First-principles data

formula	symmetry	measured	theory	cell volume per atom [Å³ per atom]
NaNbO3	Pnma, #62	NaNbO3 (Pbcm): volume = 11.89 Å³/atom (diffraction)	r2SCAN	12.9
Ti2Zn2Al	Cmmm, #65	-	r2SCAN	15.4